Simulation summary

When PbTaNbV2O11 (R3m) is calculated with r2SCAN, the electron effective mass is 0.94 m_e.

We ran PBEsol on CrCu$_2$ZnN (P4/mmm) and found that its net spin moment is 0.26 μB/atom.

When ZrPtAl (P$\bar{6}$2m) (uniaxially strained by -2% along [1$\bar{1}$00]) is calculated with PBEsol, the cell volume per atom is 17.4 Å^3/atom.

Measurements on Ba2ZnN2 (I4/mmm) find a volume of 22.51 Å³/atom (diffraction). When Ba$_2$ZnN$_2$ (I4/mmm) is calculated with r2SCAN, the cell volume per atom is 22.5 Å^3/atom.

We ran r²SCANh on Mg$_2$ZnCdSeTe$_3$ (Pm) and found that its computed band gap is 2.51 eV.

We ran r2SCAN on Pb2HfNbSe6 (P4/mmm) and found that its N(E) within ~0.2 eV of E$_F$ is 0.406 states/eV per atom.

We ran revM06 on C$_6$Cl$_2$N$_4$S$_2$ (P2$_1$/c) (at p = 6 GPa) and found that its computed smallest valence-to-conduction band gap at the same k-point is 3.266 eV.

We ran PBEsol on RbSmO$_2$ (R$\bar{3}$m) (+1.5% [0001] uniaxial strain, lateral dimensions fixed) and found that its N(E) within ~0.2 eV of E$_F$ is 1.622 states/eV per atom, its ⟨v$_F$⟩ is 0.523 10⁵ m/s, its near-E$_F$ spin polarization is 100 %, its maximum local spin moment is 5.035 μB, its strain-induced change in total energy is 1.357 meV per atom and its σ (uniaxial, tension positive) is 1.884 GPa.

We ran LDA on CaPd$_4$O$_8$ (R$\bar{3}$m) (-1.5% isotropic strain within the (0001) plane) (remark: doubtful: the average over energy may be far from the value at the Fermi level itself, and can even change the other way) and found that its N(E) within ~0.4 eV of E$_F$ is 0.791 states/eV per atom.

When Li$_2$CrBr$_4$ (C2/m) (-0.8% isotropic strain within the (010) plane) is calculated with PBEsol+DMFT, the maximum dynamically screened moment of a d shell in the paramagnetic state is 3.988 μB and the highest instantaneous on-site magnetic moment of the d electrons is 4.044 μB.

We ran SevenNet-0+D3(BJ) (machine-learned potential) on CuAuAl$_2$S$_4$ (I$\bar{4}$) (at p = 2 GPa) and found that its cell volume per atom is 18.9 Å^3/atom.

When C18H24N2O4 (P-1) (at 1 GPa) is calculated with HSE06+D3 (remark: doubtful: two programs disagree under rVV10), the (V − V$_0$)/V$_0$ is -6.511 %.